DFT results

formula & space group & system & functional & calculated band gap [eV] & measured \\
\hline
Ge4 O12 Sn1 Ti1 & C2, No. 5 & - & revTPSS & 3.25 & - \\
CdZnSe$_{2}$(11$\bar{2}$0) & P3m1 & 4.2 Å film & PBE0@PBE & 3.96 & bulk CdZnSe2 (alloy, F-43m): band gap = 2.1 eV (experimental value quoted from Adachi's 2009 compilation) \\
SrHfO3 & P4/mbm & - & DFT-r2SCAN & 4.31 & SrHfO3 (cubic perovskite, Pm-3m): band gap = 6.1 eV \\
NbNO & I41md & (110) surface, 9.7 Å film & HSE06@PBE & 3.05 & NbNO (P21/c): band gap = 2.1 eV (film) \\
MnP-type RuAs(001) & - & 6.3 Å film & DFT-PBEsol & 0.00 & - \\
NbSnS$_{4}$ & C2/m & - & DFT (LDA) & 0.00 & - \\
WS$_{2}$ & P6$_{3}$/mmc & isolated sheet, 5 layers & DFT (LDA) & 0.94 & WS2 (monolayer, P63/mmc): band gap = 2.62 eV (monolayer, 77 K, scanning tunnelling spectroscopy) \\
Sn$_{2}$GeSi(11$\bar{2}$0) & R3m & 8.5 Å film, hydrogen-capped & DFT-PBEsol & 0.68 & - \\
ZnSe(110) & - & 6.0 Å film & DFT-HSE06 & 2.90 & bulk ZnSe (F-43m): band gap = 2.8 eV (0 K) \\
InTe & R3m & sheet, 1 layer & DFT (LDA) & 1.53 & InTe (P63/mmc): band gap = 2.1 eV (film, 1 layer, scanning tunnelling spectroscopy) \\
Al$_{3}$PAs$_{2}$(100) & I$\bar{4}$m2 & 9.9 Å film & DFT (LDA) & 0.74 & - \\
α-quartz SiO2 & P3221 & - & HSE06@PBE & 7.53 & band gap = 8.9 eV (hexagonal, direct) \\